Within MACE-MPA-0 (machine-learned potential), Ga2Al3AsSb4 in No. 160 is found to have a single-crystal elastic constant C44 of 22.42 GPa. The (101) surface of MnSn2 in No. 140 (8.2-Å-thick slab) was studied in PBE, where its magnetic moment equals 0.83 μB/atom. The (001) surface of MoPt in No. 51 (19.7-Å-thick slab) was studied in r2SCAN+rVV10, where its calculated band gap equals 0.00 eV. Within HSE06@PBE, a (110) film of ordered K0.5Na0.5H (thickness ≈ 10 Å, indexed as {100} in the underlying cubic cell, Ag substituted for the outermost K) is found to have a calculated min. direct gap of 3.514 eV. Within PBEsol, the (001) surface of CoCu2 in No. 139 (5.5-Å-thick slab) is found to have a density of states within about 0.2 eV of the Fermi energy of 0.904 states/eV per atom, a degree of spin polarisation around EF of -59.68 % and a maximum local spin moment of 1.615 μ_B. A neutral Si vacancy (next to 1 Co and 3 Ni) in CoNi4Si10 in Immm (30-atom cell) was studied in PBE, where its mean outward displacement of first-shell atoms from the defect site equals 0.053 Å and its largest displacement of a host atom equals 0.080 Å. Within PBEsol, FePd2Ni4 in No. 12 is found to have a magnetic moment of 0.86 μB/atom. V_Sc^× (site 1 of 2) in Sc2In3AlN6 in No. 6 (supercell size: 24 atoms) was studied in r²SCAN, where its mean outward displacement of first-shell atoms from the defect site equals 0.152 Å and its largest displacement of a host atom equals 0.175 Å. Within MACE-MPA-0 (machine-learned potential), ZrGe2Si3N8 in C2/m (remark: doubtful: the cell and its end members may not have kept one structure) is found to have an enthalpy of mixing ΔH_mix from the R-3m end members Ge3Si3N8 and Zr3Si3N8 of 121.0 meV atom⁻¹. The (010) surface of TiW in No. 65 (13.7-Å-thick slab) was studied in PBEsol, where its density of states within about 0.2 eV of the Fermi energy equals 1.458 states/eV per atom. The (001) surface of LiGaO2 in I41/amd (6.4 Å film) was studied in r²SCAN, where its electron affinity (EA) equals 3.97 eV. V_N^× (site 2 of 2) in Ti4CN3 in No. 164 (supercell size: 32 atoms) was studied in PW91, where its density of states within about 0.4 eV of the Fermi energy equals 0.309 states/eV per atom. Within PBEsol, In2AlN2P in P3m1 is found to have a unit-cell edge length a of 3.598 Å and a lattice constant c of 17.89 Å. Within LDA, the (100) surface of ZrTi2N3 in No. 12 (6.5-Å-thick slab) (remark: doubtful: it includes the strain energy of another functional's geometry) is found to have a surface energy of 1.61 J/m^2. Within SCAN, the (11-20) surface of GaAlPSb in No. 156 (12.3-Å-thick slab) is found to have a calculated min. direct gap of 0.934 eV. The (100) surface of orthorhombic NiGe in No. 62 (10.7-Å-thick slab) was studied in PET-OMat-S (machine-learned potential), where its surface energy equals 1.63 J/m^2. Within PBE, the (11-20) surface of InGaAlAs3 in No. 156 (6.2-Å-thick slab) is found to have a mean nearest-neighbor separation of 2.505 Å, a slab thickness between the outermost nuclei of 4.921 Å and a closest atom–atom distance of 2.454 Å. Within PBE+D3(BJ), Sn_Ga (6-fold site) in GaAlGeO5 in No. 7 (on 1 of 4 sublattice sites) (remark: doubtful: it includes the strain energy of another functional's geometry) is found to have a substitutional energy of 2.12 eV. V_Br^× (4-fold site) in Sc2PBr3 in No. 123 (pure-element reservoirs, 24-atom supercell) was studied in PBE, where its E_form equals 3.61 eV. Within MACE-MPA-0 (machine-learned potential), the (110) surface of TiNbRu2 in P4/mmm (6.5 Å film) is found to have a surface energy of 2.23 J/m^2. Cd substituting for In in InGa2AsSb2 in I-4m2 (1 in 5) was studied in HSE06, where its maximum local spin moment equals 0.051 μ_B. Hg_Li in RbLiO in No. 194 (on 1 of 8 sublattice sites) was studied in SCAN (remark: doubtful: it includes the strain energy of another functional's geometry), where its substitutional energy equals 3.80 eV. Within revPBE, the (111) surface of body-centered cubic Mo (9.9-Å-thick slab) is found to have a density of states within about 0.2 eV of the Fermi energy of 0.734 states/eV per atom. V_Nb^× in ordered Ta0.5Nb0.5C in No. 187 (supercell size: 32 atoms) was studied in r²SCAN (remark: doubtful), where its density of states within about 0.4 eV of the Fermi energy equals 0.333 states/eV per atom. In experiments on K2Ag4S3 (C2/m), a = 17.36, b = 4.296, c = 11.603 Å (powder, Guinier X-ray diffraction, on the paper's own axes). Within r²SCAN, K2Ag4S3 in No. 12 is found to have a unit-cell edge length a of 17.57 Å, a lattice parameter b of 4.263 Å, a lattice constant c of 11.59 Å, a calculated density of 4.883 g/cm^3, a mean nearest-neighbor separation of 2.679 Å and a conventional unit cell angle β of 108.3 °. Within PBE, the (11-20) surface of TiCu in No. 187 (6.8-Å-thick slab) is found to have a mean nearest-neighbor separation of 2.608 Å, a slab thickness between the outermost nuclei of 5.416 Å and a closest atom–atom distance of 2.575 Å. Si2GeO6 in No. 5 was studied in BLYP+D3, where its formation enthalpy equals -2.34 eV atom⁻¹. Within PBE+D3(BJ), a sheet of Sb2Se2Te in No. 160 (3-layer) (remark: doubtful) is found to have an electron affinity (EA) of 4.23 eV. PtCuTeS in I-4m2 was studied in r²SCAN, where its density of states within about 0.4 eV of the Fermi energy equals 0.503 states/eV per atom. Within PBEsol, B20 PtAl in P213 is found to have an atomic volume of 14.4 A^3/atom. S substituting for N (site 1 of 8) in WMoN2 in P3m1 (4.17% S) was studied in r²SCAN, where its unit-cell edge length a equals 2.865 Å, its lattice constant c equals 23.16 Å, its average distance from the impurity site to the 6 nearest atoms equals 2.330 Å and its ΔV_atom/V_atom equals 1.777 %. Ge substituting for P (next to 1 Si and 3 Zn) in ZnSiP2 in R3m (1 in 14) was studied in PBEsol, where its substitutional energy equals 1.73 eV.